First-principles data

orthorhombic dicalcium stannate (space group #55) / DFT (PBEsol) / shear modulus: 67 GPa / Young's modulus E: 172 GPa
Ca3CdO4 (space group Cmmm) / DFT (r2SCAN) / ΔE_f: -2.7 eV atom⁻¹
tetragonal Nb₅Ni₄P₄ (space group #87) / DFT (r2SCAN) / shear modulus: 119 GPa / Young's modulus E: 303 GPa
rhombohedral AlGeO₂ (space group #166), (0001)-oriented surface / DFT (r2SCAN) / workfunction: 4.5 eV
monoclinic Lu₂Zr₂O₇ (space group #12), Auᵢ / the study of a defect (r2SCAN, against HSE06's band edges) / defect formation energy E_f (E_F at midgap, most favorable chemical potentials): 2.30 eV / ΔE_f of the interstitial (E_F at mid-gap, μ of the pure element): 2.30 eV
tetragonal La₂CdBi₄ (space group #115) / r2SCAN+rVV10 / bulk elastic modulus: 52 GPa
orthorhombic YNi₅Zn₇ (space group #44) / DFT (r2SCAN) / total magnetic moment per atom: 0.0 μB per atom
hollandite-type manganese(IV) oxide / r2SCAN+U / ΔE_f: -1.8 eV atom⁻¹ [experimental value: MnO2 (phase not stated): formation enthalpy = -520.1 kJ/mol (298 K)]
NdNiIn4 (space group Cmcm), (112) surface / RPBE / hydrogen adsorption energy calculated with the RPBE functional: -0.36 eV / ΔE_OH* (RPBE): -0.74 eV / energy of adsorption of H minus that of OH using the Hammer–Hansen–Nørskov revised PBE (RPBE) functional: 0.38 eV
tetragonal Y₄HfIr₅ (space group #123) / DFT (r2SCAN) / total magnetic moment per atom: 0.0 μB per atom
Cu7Au (space group Fm-3m) / DFT (r2SCAN) / bulk elastic modulus: 161 GPa
tetragonal DyHf₄Ru₅ (space group #123) / DFT (r2SCAN) / shear modulus: 95 GPa / Young's modulus E: 243 GPa
orthorhombic LiNiSbO₄ (space group #74), Va_O⁰ / r2SCAN+U / change in net spin moment caused by a single vacancy: 0.00 μ_B
trigonal PbCd₂Cl₆ (space group #162) / DFT (r2SCAN) / ΔE_f: -1.4 eV atom⁻¹
cubic Pr₃Ga₅O₁₂ (space group #230) / hybrid DFT (HSE06) (remark: 4f levels left out) / calculated energy band gap: 4.9 eV
monoclinic V₅C₂ (space group #12), (150)-oriented surface / DFT (r2SCAN) / surface energy: 3.2 J/m2
KCu2VS4 (space group Ama2) / DFT (r2SCAN) / bulk elastic modulus: 26 GPa
orthorhombic HgCdSbBr (space group #51) / r2SCAN+rVV10 / total magnetic moment per atom: 0.0 μB per atom
orthorhombic Cu₂SiS₃ (space group #36) / HSE06+D3 / calculated smallest valence-to-conduction band separation at the same k-point: 2.75 eV / ρ: 4.08 g/cc / energy relative to competing phases: -32 meV atom⁻¹ [experimental value: density = 3.81 g/cm³ (high-temperature form); Cu2SiS3 (Cc): band gap = 2.56 eV (powder)]
tetragonal ZrTiGe (space group #139) / DFT (r2SCAN) / ΔE_f: -0.8 eV atom⁻¹
ilmenite-type zinc metatitanate (space group #148) / DFT (r2SCAN) / energy of the self-trapped electron level below the conduction band edge: 1.31 eV / self-trapping energy E_ST for electrons: 0.50 eV / self-trapping energy E_ST of an electron polaron on a metal or metalloid atom: 0.50 eV
LiGaSe2 (space group Pna21) / DFT (r2SCAN) / ΔE_f: -1.1 eV atom⁻¹
hexagonal SrPd₆As₄ (space group #187) / RPBE (remark: +3.37 eV and +3.36 eV on other faces) / carbon adsorption energy calculated with the RPBE functional: 3.62 eV
orthorhombic Ba₂La₂O₅ (space group #55) / DFT (r2SCAN) / ΔE_f: -3.2 eV atom⁻¹